Hg4SSe3 (space group R-3m) by DFT (PBEsol) -> formation energy -0.10 eV atom⁻¹
C5 Hf3 N1 V3 (space group P4/mmm, no. 123) by DFT (PBEsol) -> formation energy -0.71 eV atom⁻¹
Au1 Cs1 Pb1 Te2 (space group Cmme, no. 67) by DFT (PBEsol) -> formation energy -0.45 eV atom⁻¹
HfAuLi2 (space group F-43m) by SevenNet-l3i5 (machine-learned potential) -> formation energy -0.14 eV atom⁻¹
Pt2Ag3Au3 (space group Fmmm) by HSE06 hybrid DFT -> formation energy -0.04 eV atom⁻¹
Sc2Co3Ga (space group R-3m) by PET-OMat-S (machine-learned potential) -> formation energy -0.43 eV atom⁻¹
Li1 Rh1 Si1 Ti1 (space group F-43m, no. 216) by DFT-LDA -> formation energy -0.87 eV atom⁻¹
Lu2 Ni3 Rh1 (space group R-3m, no. 166) by PET-OMat-S (machine-learned potential) -> formation energy -0.60 eV atom⁻¹
ordered Sb₁.₅P₀.₅As₂Al (space group R3m, no. 160) by LAK (remark: doubtful: it includes the strain energy of another functional's geometry) -> formation energy -0.04 eV atom⁻¹
silver arsenate (Ag₃AsO₄) (space group P-43n, no. 218) by MACE-MPA-0 (machine-learned potential) -> formation energy -0.75 eV atom⁻¹ [experiment: formation enthalpy = -634.6 kJ/mol]
Br1 I1 Nb1 S2 (space group P-1, no. 2) by r2SCAN+D3(BJ) -> formation energy -1.06 eV atom⁻¹
Mg2CdN2 (space group C2/m) by r2SCAN meta-GGA -> formation energy -0.44 eV atom⁻¹
Ca1 Pd1 Te1 (space group F-43m, no. 216) by HSE06 hybrid DFT -> formation energy -1.30 eV atom⁻¹
Mg1 Pd6 Ta1 (space group P4/mmm, no. 123) by LAK -> formation energy -0.45 eV atom⁻¹
In1 Pd2 (space group Fd-3m, no. 227) by OFR2 -> formation energy -0.21 eV atom⁻¹ [experiment: In1 Pd2 (Pnma): formation enthalpy = -181.2 kJ/mol (powder, 320 K, liquid-tin solution calorimetry)]
Nb3 Se2 (space group I4/mmm, no. 139) by PET-MAD-S 1.6 (machine-learned potential) (remark: doubtful: it includes the strain energy of another functional's geometry) -> formation energy -0.73 eV atom⁻¹
Al2 Ba1 Ir1 Rh1 (space group I-4m2, no. 119) by r2SCAN+rVV10+SOC -> formation energy -0.65 eV atom⁻¹
I1 Na1 O6 Sr2 (space group Fm-3m, no. 225) by DFT (PBEsol) -> formation energy -1.88 eV atom⁻¹
Al2 N1 P1 (space group Pmn2₁, no. 31) by PBEsol+D3 -> formation energy -0.88 eV atom⁻¹
Ba2 O6 Sc1 Sn1 (space group Fm-3m, no. 225) by TM -> formation energy -2.72 eV atom⁻¹
ordered Sc₀.₅In₀.₂₅Ga₀.₂₅N (space group Cmmm, no. 65) by DFT-LDA -> formation energy -1.18 eV atom⁻¹
ordered HgSn₀.₅Ge₀.₅As₂ (space group I-4, no. 82) by r2SCAN+D3(BJ)-ATM -> formation energy -0.02 eV atom⁻¹
niobium monotelluride (NbTe) (space group P-6m2, no. 187) by RPA@r2SCAN -> formation energy -0.27 eV atom⁻¹
ordered Cs₀.₅Rb₀.₅GeF₃ (space group Pm, no. 6) by r2SCAN meta-GGA -> formation energy -2.64 eV atom⁻¹